First-principles data

Q: What does r2SCAN meta-GGA give for sodium aluminum tetrafluoride (NaAlF4) (P4/mbm)?
A: The net moment is 0.0 μB per atom.

Task: estimate the DFT (PBE) result for Cs6 Na1 Sb1 Te1 (P-6).
Answer: energy of formation -0.5 eV per atom

Q: What does vdW-DF3-opt2 give for NbWO3Br5 (P1)?
A: The exfoliation energy is 11.9 meV/Å².

Q: What does r²SCAN+U give for F6 Mn1 Pa1 (Fm-3m)?
A: The net moment is 0.8 μB per atom.

Q: What does r2SCAN meta-GGA give for NaLi2N (P63/mmc)?
A: The density is 1.83 g/cm³, the energy above competing phases is 233 meV/atom and the cohesive energy is 2.34 eV/atom.

Task: estimate the DFT (PBE) result for Al1 Co1 O6 Y2 (P21/c).
Answer: shear modulus 100 GPa and Young's modulus 256 GPa

Q: What does HSE06 hybrid DFT give for BiIrF6 (R-3m)?
A: The calculated least direct gap is 3.20 eV.

Q: What does the RPA on formation and cohesion (on PBE's orbitals) give for CsCl-type ZrRu?
A: The formation energy by the RPA is -0.67 eV per atom and the cohesive energy by the RPA is 6.87 eV per atom.
Experimentally, it has a formation enthalpy of -137 kJ/mol, or -0.712 eV/atom (calorimetry).

Task: estimate the r2SCAN meta-GGA result for Rh12 Te5 (I4/m).
Answer: net moment 0.0 μB per atom

Q: What does r2SCAN meta-GGA give for nitrate of soda (NaNO3) (P63/m)?
A: The density is 2.18 g/cm³ and the cohesive energy is 3.83 eV/atom.
Measurements on NaNO3 (R-3c) find a density of 2.27 g/cm³ (293 K) and a cohesive energy of 1795.4 kJ/mol (298 K).

Task: estimate the r²SCAN, on the structure from r²SCAN, of the electrons alone, at long wavelengths result for Cu1 Lu1 Se3 Sr1 (Cmcm).
Answer: refractive index in r2SCAN 2.598 and birefringence in r2SCAN 0.175

Task: estimate the r2SCAN meta-GGA result for copper manganese arsenide (MnCuAs) (Pnma).
Answer: largest atomic moment 4.03 μB, magnetisation 0.00 T and lead of parallel spins over the best other order -242 meV per magnetic atom
As measured, it has an ordered moment of 4.3 μB (for Mn, give or take 0.2, at 6 K, by neutron diffraction, on a single crystal of Cu₀.₉₈Mn₀.₉₆As).